GW (G₀W₀@PBE) run on Sc2InN3 (space group I4/mmm) finished: theoretical smallest direct gap = 1.503 eV
DFT-LDA run on zinc-blende CdO (remark: without LO-TO splitting) finished: highest zone-center phonon = 354 cm-1 [experiment: CdO (rocksalt, Fm-3m): highest zone-centre phonon = 262 cm⁻¹ (infrared measurements)]
MACE-MPA-0 (machine-learned potential) run on Ti2Co3Ag (space group No. 166) finished: elastic constant C44 = 46.46 GPa, Poisson's ratio (Hill average) = 0.349, longitudinal speed of sound in a polycrystal = 5.434 km/s, transverse speed of sound in a polycrystal = 2.617 km/s, elastic Debye temperature = 363.5 K
MACE-MPA-0+D3(BJ) (machine-learned potential) run on GaAlO3 (space group No. 8), under uniaxial strain of +2% in the [010] direction, other dimensions fixed finished: energy relative to the unstrained cell = 4.271 meV/atom, uniaxial stress, positive in tension = 6.654 GPa
PET-OMAD-S (machine-learned potential) run on YH2Cl (space group P6/mmm) (remark: without LO-TO splitting) finished: highest zone-center phonon = 1322 cm-1
DFT (PBEsol) run on HfTiN (space group No. 31), -1.2% (010) biaxial strain finished: longest distance from Hf to its first shell of neighbours = 2.210 Å, strain normal to the (010) plane = 1.302 %
SevenNet-0 (machine-learned potential) run on ThSbTe (space group P4/nmm) finished: volume = 30.2 Å³/atom
r2SCAN meta-GGA run on Sc4O3S3 (space group No. 10), at p = 16 GPa (remark: doubtful: the cell's symmetry or starting geometry may have kept it from a lower structure) finished: lattice constant a = 5.994 Å, lattice constant b = 3.237 Å, lattice constant c = 7.163 Å, density = 3.951 g/cm³, mean distance to the nearest neighbour = 2.184 Å, shortest distance from O to its first shell of neighbours = 2.023 Å
DFT (PBE) run on ordered Ta0.25Nb0.75C (space group No. 221) finished: lowest optical phonon at the zone centre (negative if imaginary) = 168.3 cm⁻¹
SevenNet-0 (machine-learned potential) run on Hf2NiCu (space group No. 38), -0.5% (001) biaxial strain finished: volume = 16.7 Å³/atom
PET-OMat-S (machine-learned potential) run on TaGeSi (space group No. 107) finished: volume = 15.6 Å³/atom
DFT (PBE) run on Zr4CoHg (space group No. 97) finished: volume = 20.4 Å³/atom
DFT (PBEsol) run on MnFeNi6 (space group No. 123) finished: lattice constant a = 3.500 Å, lattice constant c = 7.004 Å, density = 8.960 g/cm³, mean distance to the nearest neighbour = 2.461 Å
PBE+D3(BJ) run on 3R-MoSe2 (space group No. 160), +0.75% (0001) biaxial strain finished: volume = 19.9 Å³/atom
DFT (PBEsol) run on ordered Ba0.5Ca0.5Si2 (space group No. 10) finished: density = 3.488 g/cm³, mean distance to the nearest neighbour = 2.623 Å, lattice constant a = 5.082 Å, lattice constant b = 3.978 Å, lattice constant c = 6.825 Å, β of the conventional cell = 91.17 °
PBE0 run on rutile SnO2 (space group P42/mnm), -1.5% biaxial strain in the (001) plane finished: theoretical band gap = 3.24 eV [experiment: unstrained SnO2 (P42/mnm): band gap = 3.6 eV (300 K, optical)]
DFT-LDA run on Ga3Al3PAs5 (space group No. 156) finished: hole mass (harmonic mean over directions) = 0.169 m_e, shear modulus (Hill average) = 44.40 GPa, Young's modulus (Hill average) = 111.8 GPa, elastic constant C11 = 145.6 GPa, elastic constant C12 = 48.48 GPa
DFT-LDA run on K3NaCr2O8 (space group P-3m1), -1% uniaxial strain along [0001] finished: volume = 14.4 Å³/atom [experiment: unstrained K3NaCr2O8 (P-3m1): volume = 15.97 Å³/atom (diffraction)]
r2SCAN meta-GGA run on AgFePO4 (space group No. 14) finished: magnetic moment = 0.00 μB/atom
PET-OMat-S (machine-learned potential) run on Mn4PtNi5 (space group P4/mmm) finished: formation energy = -0.07 eV/atom
PET-OMat-S+D3(BJ) (machine-learned potential) run on In3GaAl2P6 (space group P3m1), +3.38% shear strain between [11-20] and [0001] finished: energy relative to the unstrained cell = 2.764 meV/atom, shear stress = 1.123 GPa
DFT (PBEsol) run on Rh3Si2 (space group No. 164), -1% (0001) biaxial strain finished: density of states within about 0.2 eV of the Fermi level = 0.239 states/eV per atom, energy relative to the unstrained cell = 2.894 meV/atom, mean in-plane stress, positive in tension = -3.276 GPa
DFT (PBEsol) run on MnFeTi2O6 (space group R3), at 1.5 GPa finished: magnetic moment = 0.10 μB/atom
DFT (PBEsol) run on TaBiV2O10 (space group No. 75) finished: volume = 13.3 Å³/atom
DFT (PBE) run on Hf3BC2 (space group I4/mmm), at 8 GPa finished: density of states within about 0.2 eV of the Fermi level = 0.262 states/eV per atom
HSE06 hybrid DFT run on α-GeTe (space group No. 160), -2.4% biaxial strain parallel to (10-10), zero out-of-plane strain (remark: doubtful: the step to a band edge, which was taken from another method's bands, may not hold here) finished: theoretical band gap = 0.21 eV [experiment: unstrained GeTe (R3m): optical gap = 0.8 eV (crystalline, approximate absorption edge, probably Burstein-shifted above the true gap)]
LDA (VWN) run on SnPtSe4 (space group No. 12) finished: density of states at the Fermi level = 0.132 states/eV per atom
DFT (PBE) run on Mo7CrN8 (space group No. 8), -1.5% (001) biaxial strain finished: volume = 9.7 Å³/atom
SCAN run on Ag2CuIn (space group P3m1) finished: density of states within about 0.2 eV of the Fermi level = 0.251 states/eV per atom, mean Fermi velocity = 10.83 10⁵ m/s
DFT (PBEsol) run on L12 Mg3Sn finished: density of states within about 0.2 eV of the Fermi level = 0.375 states/eV per atom
DFT-LDA run on PtWSe4 (space group No. 10), at p = 2 GPa finished: density of states within about 0.2 eV of the Fermi level = 0.553 states/eV per atom
DFT-LDA run on SrEuCuO4 (space group I4mm) finished: density of states within about 0.2 eV of the Fermi level = 1.122 states/eV per atom, spin polarisation near the Fermi level = 80.59 %, largest spin moment on one atom = 6.044 μB